Computed values

Compound & Symmetry & System & Theory & Atomic volume [Å³/atom] & experimental value \\
\hline
NaYCl$_4$ & P2/c & - & r2SCAN+rVV10 & 26.6 & - \\
NaCuNi$_2$O$_6$ & C2/m & no spin & r2SCAN meta-GGA & 11.1 & - \\
alpha-sodium aluminum dioxide & - & - & r2SCAN+rVV10 & 9.3 & - \\
Cs$_2$MoI$_3$Br$_3$ & Amm2 & - & r2SCAN+rVV10 & 39.1 & - \\
YPb & Cmcm & - & r2SCAN meta-GGA & 29.0 & - \\
P$_3$N$_3$Br$_6$Cl$_2$ & Cm & - & r2SCAN+D4 & 27.8 & - \\
La7Ni2B4C7 & I4/mmm & - & r2SCAN meta-GGA & 16.4 & - \\
MoCl4 & C2/m & - & r2SCAN+rVV10 & 23.0 & - \\
BaSiO3 & Pnma & - & r2SCAN meta-GGA & 16.1 & - \\
V3Tc2F15 & P1 & - & r2SCAN+U & 15.3 & - \\
Au$_2$TcI$_6$ & R-3 & - & r2SCAN+rVV10 & 32.8 & - \\
La$_2$CoSi$_3$ & P6/mmm & - & r2SCAN meta-GGA & 20.9 & - \\
Rb$_2$Zr$_4$O$_9$ & R-3m & - & r2SCAN meta-GGA & 15.5 & - \\
K$_3$IrO$_2$ & P4$_2$/mnm & - & r2SCAN meta-GGA & 22.6 & - \\
Mn$_2$TeO$_6$ & P-31c & - & r2SCAN meta-GGA & 11.1 & - \\
LiLuZnAs$_2$ & P3m1 & - & r2SCAN+rVV10 & 19.2 & - \\
KScPdSn & F-43m & - & r2SCAN meta-GGA & 21.2 & - \\
RbBeF$_3$ & P2$_1$2$_1$2$_1$ & - & r2SCAN meta-GGA & 16.2 & - \\
Hg$_7$O$_6$Cl$_2$ & C2 & - & r2SCAN+D4 & 18.6 & - \\
Sr$_2$SnTe$_3$ & Imm2 & - & r2SCAN+rVV10 & 35.8 & - \\
K2Hg2PtCl8 & C2/m & - & r2SCAN+rVV10 & 25.9 & - \\
sodium orthophosphate (Na$_3$PO$_4$) & I-42d & - & r2SCAN meta-GGA & 11.7 & - \\
Mg4TiSi3O12 & P1 & - & HSE06 hybrid DFT & 10.9 & - \\
BiB$_2$AsO$_6$ & C2 & - & HSE06 hybrid DFT & 13.5 & - \\
Fe3(OH)F5 & P1 & - & r2SCAN+U & 11.5 & - \\
CaLa2VO6 & P21/c & - & r2SCAN+U & 13.3 & - \\
KB$_2$H$_7$ & C2 & no spin & DFT (PBE) & 12.0 & - \\
B2 SmRh & - & - & r2SCAN meta-GGA & 21.1 & volume = 20.82 Å³/atom (diffraction) \\
BaCaPb & Pnma & - & r2SCAN+rVV10 & 38.2 & - \\
Sm2Pt2Sb & P4/mbm & - & DFT (PBE) & 23.5 & - \\
L12 Pt$_3$Ga & - & - & r2SCAN meta-GGA & 14.9 & Pt3Ga (P4/mbm): volume = 14.76 Å³/atom (diffraction) \\
IrSBr & Pmmn & - & optB86b-vdW & 22.1 & - \\